Calculated properties

At the rVV10 level, C15 Rh2La shows a volume of 19.6 Å³/atom. Experiment gives it a volume of 18.49 Å³/atom (diffraction).
According to rVV10, CuSiO3·H2O dioptase has a volume of 10.2 Å³/atom. In the lab, it shows a volume of 9.34 Å³/atom (diffraction).
According to AM05, cubic perovskite potassium trifluoromanganate has a volume of 14.7 Å³/atom. When KMnF3 (Pm-3m) is measured, the volume is 14.65 Å³/atom (293 K, diffraction).
According to BEEF-vdW, cubic boron monoarsenide in F-43m has a volume of 14.0 Å³/atom. As measured, BAs (F-43m) has a volume of 13.63 Å³/atom (diffraction).
According to vdW-DF2, 3R-zirconium(II) chloride in R3m has a volume of 23.4 Å³/atom. Experimentally, ZrCl2 (R3m) has a volume of 21.33 Å³/atom (diffraction).
At the MACE-MPA-0 (a learned potential that was trained on PBE), at its own relaxed structure and not DFT's level, NaB3O5 (sodium triborate) in P2_1/c shows a volume of 11.7 Å³/atom. As measured, it has a volume of 11.12 Å³/atom (diffraction).
According to BLYP, ThCr2Si2-type Pd2BaAs2 has a volume of 24.2 Å³/atom.
According to MS2, 2-manganese tetraphosphide has a volume of 14.5 Å³/atom. Measurements on it find a volume of 14.61 Å³/atom (diffraction).
According to r²SCAN, Mo10K3O30 in C2/m has a volume of 14.2 Å³/atom. When it is measured, the volume is 14.08 Å³/atom (diffraction).
At the SCAN level, UAs2 (uranium diarsenide) in P4/nmm shows a volume of 20.6 Å³/atom. In the lab, it shows a volume of 21.15 Å³/atom (diffraction).
At the GGA-PBE level, AlNb2C MAX phase in P6_3/mmc shows a volume of 14.7 Å³/atom.
At the DFT-LDA level, Ti5Ge3 in P63/mcm shows a volume of 15.2 Å³/atom. Experiment gives it a volume of 16.06 Å³/atom (diffraction).
According to BEEF-vdW, BeAl2O4 in Pnma has a volume of 8.4 Å³/atom. In experiments on it, the volume is 8.12 Å³/atom (298 K, diffraction).
According to GGA-PBEsol, L21 GaNbNi2 has a volume of 12.9 Å³/atom.
At the PBE+D3 level, LiNiPO4 (lithium nickel phosphate) in Pnma (remark: D3 may have made this false) shows a volume of 9.8 Å³/atom. In experiments on it, the volume is 9.81 Å³/atom (diffraction).
According to RPBE, α-lithium iridate has a volume of 9.6 Å³/atom.